DFT (PBEsol) gives a manganese atom occupying a vanadium lattice site (site 1 of 3) in trigonal Ti5V3Al2N6 [No. 156] (11.1% Mn) a density of states N(E) averaged over approximately EF ± 0.4 eV of 0.481 states/eV per atom, a near-EF spin polarization of 4.10 %, a total magnetization of the cell of 3.966 μB and a highest spin magnetic moment among all atomic sites of 2.934 μB.
HSE06 hybrid DFT predicts that orthorhombic ZrInSn [No. 63] has a calculated energy gap of 0.00 eV.
r2SCAN meta-GGA gives a neutral Sr vacancy (13-fold site) in Sr6AgIn [C2/m] (32-atom cell) a mean outward relaxation of the nearest neighbours around the defect of -0.001 Å and a max. displacement of host atoms of 0.571 Å.
HSE06 hybrid DFT predicts that a neutral carbon interstitial defect in tetragonal V2Pt3 [No. 139] (25-atom cell) has a density of states N(E) averaged over approximately EF ± 0.4 eV of 0.516 states/eV per atom.
DFT (PBEsol) predicts that the (100) surface of tetragonal AcZn2VN4 [No. 121] (10.7 Å film) has an IP of 5.09 eV.
PBEsol+DMFT gives cubic CrFe4Rh [No. 216] a largest paramagnetic-state d-shell local moment at long times of 3.838 μB and a maximum equal-time d-shell moment of 4.030 μB.
PET-MAD-S 1.6 (machine-learned potential) predicts that Cs substituting for Ba in BaPtBi [P-6m2] (1 in 8) has a substitution energy E_sub of 2.23 eV.
DFT-LDA predicts that the (010) surface of InAl2As3 [Cc] (12.3 Å film) (remark: doubtful: it includes the strain energy of another functional's geometry) has a surface energy per unit area of 0.77 J/m2.
SCAN+rVV10 gives a neutral missing zirconium atom (site 2 of 2) in rhombohedral Zr2Ti2CrN5 [No. 160] (40-atom cell) a density of states N(E) averaged over approximately EF ± 0.4 eV of 0.294 states/eV per atom, a near-EF spin polarization of -6.00 % and a highest spin magnetic moment among all atomic sites of 2.690 μB.
HSE06 hybrid DFT predicts that AgTlI2 [I4/mcm] has a calculated energy gap of 2.24 eV.
DFT-LDA predicts that a thin film exposing the (100) face of FeIr2Pt (about 8 Å thick, with Co for the outermost Fe) has a calculated energy gap of 0.00 eV.
DFT (PBEsol) predicts that the (11-20) surface of KScSeTe [R3m] (8.2 Å film) has a calculated smallest valence-to-conduction band gap at the same k-point of 1.463 eV.
r2SCAN meta-GGA gives an indium atom occupying a gold lattice site in tetragonal Y5Au2Sb [No. 140] (1 in 8) a density of states N(E) averaged over approximately EF ± 0.4 eV of 0.719 states/eV per atom.
r²SCAN+rVV10 predicts that Mg3Zn3S4Se2 [P3m1] has an E_form of -1.26 eV/atom.
PET-MAD-S 1.6 (machine-learned potential) gives the (001) surface of orthorhombic SrMgGe [No. 62] (12.7 Å film) a surface energy per unit area of 0.79 J/m2.
r2SCAN meta-GGA predicts that orthorhombic RuAgCuO4 [No. 74] has a density of states N(E) averaged over approximately EF ± 0.4 eV of 0.235 states/eV per atom, a near-EF spin polarization of -11.01 % and a highest spin magnetic moment among all atomic sites of 1.601 μB.
HSE06 hybrid DFT gives a germanium atom occupying an antimony lattice site in tetragonal Ba2Au4Ga3Sb [No. 115] (1 in 4) a density of states N(E) averaged over approximately EF ± 0.4 eV of 0.399 states/eV per atom.
HSE06 hybrid DFT predicts that a mercury atom occupying a gallium lattice site in tetragonal MgGa2SnAs4 [No. 121] (1 in 10) (remark: doubtful: it includes the strain energy of another functional's geometry) has a substitution energy E_sub of 1.83 eV.
BEEF-vdW predicts that a neutral missing scandium atom in tetragonal ScCo2In [No. 123] (32-atom cell, from the pure elements) (remark: doubtful: it includes the strain energy of another functional's geometry) has an energy of formation of 3.58 eV.
HSE06 hybrid DFT gives Fe substituting for Mn in KMnF3 [I4/mcm] (1 in 8) a calculated electronic gap between occupied and empty levels of 3.796 eV, a total magnetization of the cell of 1 μB and a highest spin magnetic moment among all atomic sites of 4.618 μB.
DD-RSH-CAM predicts that orthorhombic magnesium oxide [No. 72] has a calculated widest band gap in the vicinity of the Fermi level of 7.075 eV and a calculated electronic gap between occupied and empty levels of 7.075 eV. Experimentally, MgO (Fm-3m) has a band gap of 7.8 eV.
r2SCAN meta-GGA gives rhombohedral MgPbF6 [No. 148] a cell volume per atom of 13.7 Å3/atom. Experiment gives MgPbF6 (R-3) a volume of 13.88 Å³/atom (diffraction).
r2SCAN meta-GGA predicts that the (11-20) surface of rhombohedral Pt3Ni4 [No. 160] (4.0 Å film) has a ⟨dNN⟩ of 2.451 Å, a film thickness (nucleus to nucleus) of 2.613 Å and a minimum atomic pair distance r_min of 2.210 Å.
HISS gives the (100) surface of ScNb2Si2 [P4/mbm] (6.9 Å film) a calculated energy gap of 0.00 eV.